First-principles data

At the GFN1-xTB (tight binding) level, trigonal GeSi2 [P3m1] (-1% uniaxial strain along [0001]) (remark: without LO-TO splitting) shows a highest Γ-point phonon frequency of 440 cm^-1. According to GGA-PBEsol, trigonal InScO3 [P3m1] (on the lattice of LuScO3) (remark: without LO-TO splitting) has a highest Γ-point phonon frequency of 512 cm^-1. According to GGA-PBE, tetragonal ordered GaP0.5As0.5 [P-4m2] (remark: without LO-TO splitting) has a highest Γ-point phonon frequency of 350 cm^-1. According to GGA-PBEsol, an ultrathin sheet of ordered Sb2S1.5Se0.5Te (+4% uniaxial strain along a shortest lattice vector) (remark: without LO-TO splitting) has a highest Γ-point phonon frequency of 246 cm^-1. At the GGA-PBE level, Sc3InAl2N6 [P4mm] (+1.6% biaxial strain in the (001) plane, other dimensions held) (remark: without LO-TO splitting) shows a highest Γ-point phonon frequency of 781 cm^-1. According to PET-OMAD-S (machine-learned potential), tetragonal GaAl6BN8 [P-42m] (remark: without LO-TO splitting) has a highest Γ-point phonon frequency of 869 cm^-1. At the LDA level, tetragonal ordered InP0.5As0.5 [P-4m2] (-0.8% biaxial strain in the (110) plane) (remark: without LO-TO splitting) shows a highest Γ-point phonon frequency of 311 cm^-1. At the PBE+D3(BJ) level, trigonal selenium (-0.8% biaxial strain in the (10-10) plane) (remark: without LO-TO splitting) shows a highest Γ-point phonon frequency of 205 cm^-1. As measured, unstrained Se (trigonal, P3121) has a highest zone-centre phonon of 29.5 meV (A1 mode, Raman). According to revPBE+D3(BJ), monoclinic indium monosulfide [C2/m] (remark: without LO-TO splitting) has a highest Γ-point phonon frequency of 298 cm^-1. In the lab, InS (Pnnm) shows a highest zone-centre phonon of 317.6 cm⁻¹ (single crystal, 300 K, Raman scattering). According to r2SCAN+rVV10, L12 PdFe3 (remark: without LO-TO splitting) has a highest Γ-point phonon frequency of 286 cm^-1. According to GGA-PBE, rocksalt vanadium nitride (remark: without LO-TO splitting) has a highest Γ-point phonon frequency of 359 cm^-1. According to GGA-PBEsol, MgCdS2 [R3m] (remark: without LO-TO splitting) has a highest Γ-point phonon frequency of 335 cm^-1. According to r²SCAN, orthorhombic GeZr2O6 [C222] (remark: without LO-TO splitting) has a highest Γ-point phonon frequency of 998 cm^-1. According to LDA, orthorhombic InGa2As2Sb [Imm2] (remark: without LO-TO splitting) has a highest Γ-point phonon frequency of 264 cm^-1. According to r²SCAN, HfTiO4 [P4/mmm] (remark: without LO-TO splitting) has a highest Γ-point phonon frequency of 716 cm^-1. At the GGA-PBEsol level, trigonal ordered Zn2Ge0.5Si0.5O4 [P3m1] (remark: without LO-TO splitting) shows a highest Γ-point phonon frequency of 887 cm^-1. According to SevenNet-l3i5 (machine-learned potential), monoclinic ordered NaGa0.5Al0.5O2 [C2/m] (remark: without LO-TO splitting) has a highest Γ-point phonon frequency of 575 cm^-1. According to SevenNet-0 (machine-learned potential), Ti2Ta2Co5Ni [P4/mmm] (remark: without LO-TO splitting) has a highest Γ-point phonon frequency of 218 cm^-1. At the SevenNet-0 (machine-learned potential) level, tetragonal lanthanum dicarbide (at 4 GPa) (remark: without LO-TO splitting) shows a highest Γ-point phonon frequency of 1673 cm^-1. According to GGA-PBE, D022 TiAl3 [I4/mmm] (-0.8% uniaxial strain along [110]) (remark: without LO-TO splitting) has a highest Γ-point phonon frequency of 353 cm^-1. At the r²SCAN level, orthorhombic ordered GaAs0.5Sb0.5 [Pmn2_1] (remark: without LO-TO splitting) shows a highest Γ-point phonon frequency of 258 cm^-1. At the LDA level, In3PAs2 [I-4m2] (+3% biaxial strain in the (001) plane) (remark: without LO-TO splitting) shows a highest Γ-point phonon frequency of 296 cm^-1. According to GGA-PBEsol, GeSi7 [R3m] (remark: without LO-TO splitting) has a highest Γ-point phonon frequency of 500 cm^-1. According to SevenNet-l3i5 (machine-learned potential), hcp cobalt [P6_3/mmc] (-4.5% biaxial strain in the (0001) plane, other dimensions held) (remark: without LO-TO splitting) has a highest Γ-point phonon frequency of 329 cm^-1.